Compound	Space group	Case	expt.	Method	Remark	Result
PdTe	R3m	-	PdTe (P63/mmc): band gap 0 eV (a metal, no gap)	r2SCAN+SOC	-	calculated band gap 0.00 eV
AlSb	P6_3/mmc	+2% biaxial strain in the (0001) plane	unstrained AlSb (F-43m): band gap 1.58 eV (indirect)	PBEsol	-	calculated band gap 0.00 eV
TaW2Ru	Pm	-	-	HSE06	-	density of states within about 0.2 eV of the Fermi level 0.625 states/eV per atom; mean Fermi velocity 4.809 10⁵ m/s
Pt3NbSe2Te6	P3m1	-	-	rVV10	without LO-TO splitting	highest zone-center phonon frequency 226 cm-1